Simulation summary

Calculations on AlSb (-0.5% uniaxial strain along [111]) with DFT-HSE06 (remark: doubtful: the k-points may have missed a band edge, or a crossing of bands) yield a calculated Eg of 1.71 eV. In the lab, unstrained AlSb (F-43m) shows a band gap of 1.6 eV.

With HSE06@PBE, we obtain for Mg4SnSiO8 in F-43m a calculated Eg of 4.76 eV.

Calculations on CsSnBrI2 perovskite in P4/mmm (-0.75% biaxial strain in the (001) plane) with rev-vdW-DF2 yield a calculated Eg of 0.45 eV. In experiments on unstrained CsSnBrI2 (phase not stated), the optical gap is 1.37 eV (Tauc plot).

Calculations on LaH2 in P4_2/mnm with DFT-PBEsol yield a calculated Eg of 0.00 eV. In experiments on LaH2 (Fm-3m), the band gap is 0 eV (a metal, no gap).

Calculations on ScGaN2 in P4/mmm with HSEsol yield a calculated Eg of 0.34 eV.

With WC, we obtain for Cu4ICl3 in P-43m (-3% biaxial strain in the (111) plane) a calculated Eg of 0.56 eV.

Calculations on PbHgS2 in R3m with HSE06@PBE yield a calculated Eg of 1.01 eV.

Calculations on cubic AlP (-3% uniaxial strain along [110]) with HSEsol yield a calculated Eg of 1.92 eV. Experiment gives unstrained AlP (F-43m) a band gap of 2.45 eV (300 K, indirect).

With PW91, we obtain for a sheet of PdTa2S5Se (+1% uniaxial strain along a shortest lattice vector) a calculated Eg of 0.00 eV.

With DFT (LDA), we obtain for Si3Ge5 in P-43m a calculated Eg of 0.34 eV.

Calculations on Nb2O5 in Pmm2 with DFT-PBE yield a calculated Eg of 1.30 eV. As measured, Nb2O5 (phase not stated) has a band gap of 3.41 eV.

With AM05, we obtain for monoclinic ZrO2 a calculated Eg of 3.62 eV. When it is measured, the band gap is 5.5 eV.

With vdW-DF-C09, we obtain for MnPtCoPd in P4mm (on the lattice of MnFeCoPd) a calculated Eg of 0.00 eV.

Calculations on HfZr3O8 in P1 with DFT-PBE yield a calculated Eg of 3.71 eV.

Calculations on Ti2SSe3 in P3m1 with LDA (VWN) yield a calculated Eg of 0.00 eV.

Calculations on GeSiO4 in Cmmm (-2.4% uniaxial strain along [001]) with HSE06@PBE yield a calculated Eg of 5.32 eV.